DFT results

Within GGA-PBE, PuRu2Si2 in I4/mmm is found to have an atomic volume of 16.9 Å³ per atom.
silver iodate in R3c was studied in r²SCAN+rVV10, where its atomic volume equals 15.1 Å³ per atom. Measurements on AgIO3 (Pca21) find a volume of 15.94 Å³/atom (diffraction).
D022 niobium trialuminide was studied in r²SCAN, where its atomic volume equals 15.8 Å³ per atom.
HfYbO$_{3}$ in Pnma (NM calculation) was studied in r²SCAN+U, where its atomic volume equals 12.7 Å³ per atom.
fluorite cerium dioxide was studied in GGA-PBE, where its atomic volume equals 13.6 Å³ per atom. Measurements on it find a volume of 13.20 Å³/atom (diffraction).
BiGd$_{3}$O$_{3}$ in C2/m was studied in r²SCAN, where its atomic volume equals 19.6 Å³ per atom.
Within r²SCAN, Ru$_{3}$V in P6$_{3}$/mmc is found to have an atomic volume of 13.4 Å³ per atom.
VTa$_{4}$Ge$_{3}$B in Cmcm was studied in GGA-PBE, where its atomic volume equals 15.1 Å³ per atom.